Calculated properties

r²SCAN run on cubic LiBeIrCu in F4̄3m finished: avg. Fermi velocity vF = 9.129 10⁵ m/s
GGA-PBEsol run on cubic gold (Au) in Im3̄m finished: avg. Fermi velocity vF = 14.06 10⁵ m/s
LDA run on L12 AuCu3 in Pm-3m (remark: doubtful) finished: avg. Fermi velocity vF = 8.309 10⁵ m/s
GGA-PBE run on TbN in Fm-3m finished: avg. Fermi velocity vF = 0.865 10⁵ m/s, maximum local spin moment = 5.878 μB [experiment: ordered moment 7 μB (powder, for Tb, neutron diffraction)]
LDA run on tetragonal Zr₂Au in I4/mmm finished: avg. Fermi velocity vF = 4.189 10⁵ m/s
r2SCAN+rVV10 run on B2 IrAl in Pm-3m finished: avg. Fermi velocity vF = 5.083 10⁵ m/s
rev-vdW-DF2 run on Janus PtSSe in P3m1 finished: avg. Fermi velocity vF = 4.116 10⁵ m/s
r²SCAN run on tetragonal TiCd in P4/nmm (remark: doubtful) finished: avg. Fermi velocity vF = 3.946 10⁵ m/s